DFT-PBEsol run on ordered CdGeAs₀.₅P₁.₅ [C2, No. 5] finished: mean atomic volume = 22.8 Å³ per atom
AM05+U run on Ag₂S₃ [Fdd2, No. 43] finished: computed min. direct gap = 0.923 eV
HSE06+D3 run on ordered Ga₀.₅Al₀.₅Se [P-6m2, No. 187] finished: computed electronic band gap = 1.97 eV
hybrid DFT (HSE06) run on ordered Cd₀.₂₅Hg₀.₂₅Zn₀.₅Se [Cm, No. 8], under uniaxial strain of +2% in the [100] direction, other dimensions fixed finished: lowest zone-center optical phonon frequency (negative if imaginary) = 30.40 cm^-1
DFT (r2SCAN) run on Cs2TlCl3 [Immm], +0.75% biaxial strain in the (001) plane finished: strain energy Es = 0.338 meV/atom, mean biaxial stress (tension positive) = 0.182 GPa
DFT-PBEsol run on BaLaCuO₄ [I4mm, No. 107], under biaxial strain of +2% in the (001) plane finished: lowest zone-center optical phonon frequency (negative if imaginary) = 82.91 cm^-1
DFT (r2SCAN) run on Ca₅Mg [P4/mmm, No. 123] finished: formation enthalpy = -0.02 eV atom⁻¹
HISS run on AgHg₂InSe₂S₂ [Cm, No. 8] finished: computed min. direct gap = 0.750 eV
DFT-PBEsol run on Cd4Zn3S5Te2 [R3m] finished: mean atomic volume = 24.6 Å³ per atom
DFT (r2SCAN) run on SrYAl2Ga2 [Imm2] finished: formation enthalpy = -0.46 eV atom⁻¹
HISS run on Mg₂Sc₂N₂SO [I4/mmm, No. 139] finished: computed electronic band gap = 2.57 eV
LDA (VWN) run on Ru₃Cu₂Ag [P3m1, No. 156] finished: D(E) averaged from about 0.2 eV below to about 0.2 eV above EF = 1.071 states/eV per atom, maximum local spin moment = 0.000 Bohr magnetons
hybrid DFT (HSE06) run on ordered HgSn₀.₅Ge₀.₅P₂ [I-4, No. 82] finished: CBM effective mass = 0.04 m_e
HISS run on BiSbO₄ [I4₁/a, No. 88] (remark: without LO-TO splitting) finished: highest-frequency Γ mode without LO–TO splitting = 778 cm^-1; vs lab value: BiSbO4 (C2/c): highest zone-centre phonon = 783 cm⁻¹ (powder, Raman)
DFT (r2SCAN) run on C49 TiSi₂ [Cmcm, No. 63], +4.5% [001] uniaxial strain (remark: without LO-TO splitting) finished: highest-frequency Γ mode without LO–TO splitting = 437 cm^-1
MGGAC run on SrAgTeCl [P4/nmm] finished: hole conductivity effective mass (directional harmonic mean) = 0.686 m_e
DFT (r2SCAN) run on LaTeO3F [P-1], -0.5% uniaxial strain along [100] finished: mean atomic volume = 19.4 Å³ per atom
DFT-PBEsol run on Hf2Au3Rh [P4mm] finished: lowest zone-center optical phonon frequency (negative if imaginary) = 71.01 cm^-1
DFT-PBEsol run on ScRhH₆ [R-3m, No. 166] (remark: without LO-TO splitting) finished: highest-frequency Γ mode without LO–TO splitting = 1993 cm^-1
DFT-PBEsol run on rhombohedral BaTiO3 [R3m], -1.6% uniaxial strain along [1-100] finished: strain energy Es = 2.348 meV/atom, uniaxial normal stress (compression negative) = -3.837 GPa
HSEsol run on BiSbAs₂ [R3m, No. 160] finished: computed electronic band gap = 0.00 eV
WC run on Ba₂CrNbSO₅ [I4mm, No. 107] (remark: not the ground state) finished: maximum local spin moment = 2.660 Bohr magnetons
PET-OMat-S (machine-learned potential) run on ordered Mg₀.₅Hg₀.₅Se [P-4m2, No. 115], under biaxial strain of +1.2% in the (001) plane finished: strain energy Es = 1.025 meV/atom, mean biaxial stress (tension positive) = 0.473 GPa
PET-OMAD-S (machine-learned potential) run on BaSrBi₂S₅ [Cm, No. 8] finished: Debye temperature from elastic wave velocities = 206.2 K